| formula | space group | theory | remark | result | expt. |
|---|---|---|---|---|---|
| AlB2-type MgB2 | P6/mmm | SevenNet-0 (machine-learned potential) | - | shear modulus (Hill average) 72.09 GPa; Young's modulus (Hill average) 185.4 GPa; elastic constant C11 359.0 GPa; elastic constant C12 127.3 GPa; elastic constant C13 50.60 GPa; elastic constant C33 202.2 GPa | shear modulus 115.3 GPa (ceramic, resonant ultrasound spectroscopy), Young's modulus 272.5 GPa (ceramic, resonant ultrasound spectroscopy) |
| Pb2ZrRuO6 (lead zirconium ruthenium oxide) | #225 | MACE-MPA-0 (machine-learned potential) | - | shear modulus (Hill average) 54.15 GPa; Young's modulus (Hill average) 146.1 GPa; elastic constant C11 273.0 GPa; elastic constant C12 106.1 GPa; elastic constant C44 40.25 GPa | - |
| Ba5 Br8 Cl2 | #85 | PBEsol | - | shear modulus (Hill average) 11.30 GPa; Young's modulus (Hill average) 29.39 GPa; elastic constant C11 48.39 GPa; elastic constant C12 22.82 GPa; elastic constant C13 18.56 GPa | - |
| O8 Si3 Sn1 | #5 | rigid-ion Morse (force field) | - | shear modulus (Hill average) 21.67 GPa; Young's modulus (Hill average) 37.71 GPa | - |
| CaF2 (calcium fluoride) | #225 | WC | - | shear modulus (Hill average) 42.21 GPa; Young's modulus (Hill average) 108.9 GPa; elastic constant C11 166.4 GPa; elastic constant C12 46.28 GPa; elastic constant C44 33.22 GPa | shear modulus 42.7 GPa, Young's modulus 110 GPa, C11 164.4 GPa (cubic, single crystal, 298 K), C12 47 GPa (single crystal, 298 K), C44 34.7 GPa (cubic, single crystal, 298 K) |
| LiAg2Tl | I4/mmm | SevenNet-l3i5 (machine-learned potential) | - | shear modulus (Hill average) 11.80 GPa; Young's modulus (Hill average) 32.97 GPa; elastic constant C11 62.71 GPa; elastic constant C12 46.00 GPa; elastic constant C13 48.71 GPa; elastic constant C33 66.71 GPa | - |
| FeSi-type RuSi | P213 | PET-OMat-S (machine-learned potential) | - | shear modulus (Hill average) 86.82 GPa; Young's modulus (Hill average) 226.3 GPa; elastic constant C11 260.1 GPa; elastic constant C12 157.4 GPa; elastic constant C44 123.4 GPa; Poisson's ratio (Hill average) 0.303 | - |
| Hf3TiSe8 | Pmm2 | PBE | - | shear modulus (Hill average) 8.48 GPa; Young's modulus (Hill average) 20.89 GPa; Poisson's ratio (Hill average) 0.232; longitudinal speed of sound in a polycrystal 2.077 km/s; transverse speed of sound in a polycrystal 1.228 km/s | - |
| Hg2 Se1 Te1 | #160 | r²SCAN | doubtful | shear modulus (Hill average) 12.94 GPa; Young's modulus (Hill average) 35.36 GPa; elastic constant C11 65.85 GPa; elastic constant C12 35.22 GPa; elastic constant C13 30.72 GPa; elastic constant C33 72.40 GPa | - |
| wurtzite GaP | #186 | LDA | - | shear modulus (Hill average) 55.21 GPa; Young's modulus (Hill average) 137.5 GPa; elastic constant C11 171.2 GPa; elastic constant C12 57.48 GPa; elastic constant C13 38.19 GPa | GaP (F-43m): shear modulus 56 GPa (polycrystal, 298 K), Young's modulus 140 GPa |
| SrPbSn2O6 (strontium lead tin oxide) | #25 | MACE-MPA-0 (machine-learned potential) | - | shear modulus (Hill average) 71.65 GPa; Young's modulus (Hill average) 179.0 GPa; Poisson's ratio (Hill average) 0.249; longitudinal speed of sound in a polycrystal 5.387 km/s; transverse speed of sound in a polycrystal 3.113 km/s; elastic Debye temperature 425.8 K | - |
| LaYTa2O8 | P2 | MACE-MPA-0 (machine-learned potential) | - | shear modulus (Hill average) 57.46 GPa; Young's modulus (Hill average) 149.9 GPa; Poisson's ratio (Hill average) 0.304; longitudinal speed of sound in a polycrystal 5.259 km/s; transverse speed of sound in a polycrystal 2.788 km/s; elastic Debye temperature 390.2 K | - |
| α-quartz SiO2 | - | rigid-ion Morse (force field) | doubtful: the cell is unstable against strain in DFT | shear modulus (Hill average) 40.72 GPa; Young's modulus (Hill average) 90.03 GPa; elastic constant C11 86.55 GPa; elastic constant C12 8.82 GPa; elastic constant C13 11.80 GPa; elastic constant C33 106.4 GPa | shear modulus 44.3 GPa (295 K, Voigt-Reuss-Hill average of measured elastic constants), Young's modulus 75.8 GPa (quartz, single crystal, whisker, 2-10 micron), C11 87 GPa (quartz, single crystal, 298 K, adiabatic), C12 6.99 GPa (α-quartz, single crystal, 298 K), C13 11.91 GPa (quartz, trigonal, single crystal, 298 K), C33 105.75 GPa (quartz, trigonal, single crystal, 298 K) |
| Cu6AlGe (copper aluminum germanide) | #25 | PET-OMAD-S (machine-learned potential) | - | shear modulus (Hill average) 50.43 GPa; Young's modulus (Hill average) 134.2 GPa | - |
| Mg-Zr-Tl compound Mg3Zr3Tl2 | #38 | MACE-MPA-0 (machine-learned potential) | - | shear modulus (Hill average) 25.24 GPa; Young's modulus (Hill average) 66.49 GPa | - |
| rock salt AlP | - | GFN1-xTB (tight binding) | - | shear modulus (Hill average) 38.73 GPa; Young's modulus (Hill average) 101.2 GPa; energy relative to the wurtzite structure 179.1 meV/atom; Poisson's ratio (Hill average) 0.307; longitudinal speed of sound in a polycrystal 7.083 km/s; transverse speed of sound in a polycrystal 3.737 km/s | - |